DFT results

| formula | space group | system | functional | result | lab value |
|---|---|---|---|---|---|
| strontium diazenide | #139 | - | DFT (PBEsol) | density ρ 4.322 g/cc; average nearest-neighbor distance 1.663 Å; a 3.777 Å; lattice constant c 6.228 Å; Sr-site bond length averaged over the 10 nearest neighbours 2.692 Å | a = 3.805, c = 6.296 Å (298 K, powder X-ray diffraction) |
| titanium orthosilicate | #186 | under biaxial strain of +0.5% in the (0001) plane | rigid-ion Morse (force field) | energy difference ΔE with respect to the unstrained lattice 0.552 meV/atom; mean in-plane normal stress in the tension-positive convention 0.921 GPa | - |
| Pb3ZnS4 | R-3m | - | PBE+D3(BJ) | lowest q = 0 optical phonon frequency ν_opt (minus sign if imaginary) -125.2 cm^-1 | - |
| Na2LiFe6F18 | #150 | - | PBE+U | a 9.055 Å; lattice constant c 4.640 Å | - |